HSE03 predicts that W2Mo2Se7Te (Pm) has a calculated lowest direct bandgap of 1.432 eV.

DFT-PBE predicts that TaNbO5 (Pm) (+2.4% isotropic strain within the (010) plane) has a calculated lowest direct bandgap of 2.575 eV.

DFT-HSE06 predicts that Ga4Al2P3Sb3 (P-4m2) (P-4m2 chemical order, 44% hetero-pairs) has a calculated lowest direct bandgap of 0.973 eV.

DFT-HSE06 gives SnPbTi2O6 (P4mm) a calculated lowest direct bandgap of 3.292 eV.

DFT-r2SCAN gives PbMgSeTe (R3m) a calculated lowest direct bandgap of 1.436 eV.

GFN1-xTB (tight binding) predicts that 2H-WSe2 (+1% biaxial (0001) strain at constant perpendicular cell length) has a calculated lowest direct bandgap of 1.830 eV. As measured, unstrained WSe2 (2H, P63/mmc) has a smallest direct gap of 1.78 eV (single crystal, 117 K, A exciton series limit, n = 2 to 5, thickness above 200 nm, exciton absorption series).

GW (G0W0 from PBE) gives SnSi4C5 (P3m1) (under +3.38% shear between [1-100] and [11-20]) a calculated lowest direct bandgap of 3.066 eV.

PBE0@PBE gives KLaHf2O6 (Pmm2) a calculated lowest direct bandgap of 6.472 eV.

HSE06@PBE gives Sb2Se3 (Pnma) (+0.75% [010] uniaxial strain) a calculated lowest direct bandgap of 1.231 eV. Experiment gives unstrained Sb2Se3 (orthorhombic, Pnma) a smallest direct gap of 1.17 eV (298 K).

PBE0 gives CuTaS3 (Pnma) (remark: doubtful: the step to a band edge, which was taken from another method's bands, may not hold here) a calculated lowest direct bandgap of 1.844 eV. Experiment gives CuTaS3 (Pnma) an optical gap of 1.0 eV (roughly, at an unstated temperature, by diffuse reflectance, on a powder).

HSE06@PBE gives a nanosheet of Hf2ZrS4Se2 a calculated lowest direct bandgap of 2.018 eV.

PBE0@PBE predicts that Ga4AlAs5 (Imm2) has a calculated lowest direct bandgap of 2.068 eV. In experiments on Al0.2Ga0.8As (alloy, F-43m), the band gap is 1.76 eV (film, low temperature, -400 mV bias, photocurrent onset).

DFT-PBE predicts that CdGe2Br6 (P-3m1) has a calculated lowest direct bandgap of 2.268 eV.

DFT-r2SCAN predicts that HfGeO4 (P-4m2) has a calculated lowest direct bandgap of 1.462 eV.

PBE0@PBE gives cubic BP a calculated lowest direct bandgap of 4.982 eV. When BP (F-43m) is measured, the smallest direct gap is 4.25 eV (film, photo- and electroreflectance).

DFT-PBE predicts that Ba2ZrTiO6 (Pmm2) (-3% biaxial strain in the (001) plane, other dimensions held) has a calculated lowest direct bandgap of 2.854 eV.

DFT-r2SCAN gives BaCaMg4P4 (P2/m) a calculated lowest direct bandgap of 1.651 eV.

GFN1-xTB (tight binding) predicts that HfTi3O8 (Pmmm) has a calculated lowest direct bandgap of 1.310 eV.

DFT (LDA) predicts that Ge5Si3 (P3m1) (+0.5% uniaxial strain along [11-20]) has a calculated lowest direct bandgap of 0.240 eV.

rev-vdW-DF2 gives AlPSe4 (I222) (fixed AlPS4 cell) a calculated lowest direct bandgap of 1.032 eV.

r2SCAN+rVV10 predicts that alpha-cristobalite SiO2 (P41212) has a calculated lowest direct bandgap of 6.360 eV. When SiO2 (P42/mnm) is measured, the optical gap is 8.75 eV (single crystal, 290 K, optical absorption threshold).

GFN1-xTB (tight binding) predicts that WMoSe4 (P-6m2) (-1.2% isotropic strain within the (0001) plane) has a calculated lowest direct bandgap of 1.410 eV. As measured, unstrained WMoSe4 (alloy, P63/mmc) has a smallest direct gap of 1.56 eV (optical absorption at room temperature).

PBE+D3(BJ) gives W2Mo2S7Se (P3m1) (-2% isotropic strain within the (0001) plane) a calculated lowest direct bandgap of 1.355 eV.

DFT-r2SCAN predicts that Pb2Sn4SSe5 (Cm) (-1% [001] uniaxial strain) has a calculated lowest direct bandgap of 0.220 eV.

HSE06@PBE gives cubic LaAlO3 (Pm-3m) (+2% biaxial (111) strain at constant perpendicular cell length) a calculated lowest direct bandgap of 5.200 eV. In the lab, unstrained LaAlO3 (perovskite, R-3c) shows a band gap of 5.6 eV.

r2SCAN+rVV10 gives Mn2P2S3Se3 (R3) (+1% biaxial (0001) strain at constant perpendicular cell length) a calculated lowest direct bandgap of 1.784 eV.

DFT-PBE predicts that LiBeSb (P63/mmc) has a calculated lowest direct bandgap of 1.453 eV.

GW (G0W0 from PBE) predicts that zinc-blende CdS (F-43m) (-3% uniaxial strain along [001]) has a calculated lowest direct bandgap of 1.856 eV. In experiments on unstrained CdS (cubic, F-43m), the band gap is 2.5 eV (direct).

PBE0@PBE gives NaBiSn2O6 (P4mm) (pressure: 4.5 GPa) a calculated lowest direct bandgap of 4.786 eV.

DFT (LDA) gives MoWS4 (P-6m2) (pressure: 1 GPa) a calculated lowest direct bandgap of 1.579 eV. Experimentally, Mo0.5W0.5S2 (alloy, 2H, P63/mmc) at ambient pressure has a smallest direct gap of 1.94 eV (80 K, reflectance spectroscopy).

DFT-HSE06 gives GaInN2 (P3m1) a calculated lowest direct bandgap of 1.266 eV. Experiment gives In0.5Ga0.5N (alloy, wurtzite, P63mc) a band gap of 1.75 eV (film, 295 K, optical absorption).

r2SCAN+rVV10 gives ScBiO3 (Cc) a calculated lowest direct bandgap of 3.163 eV.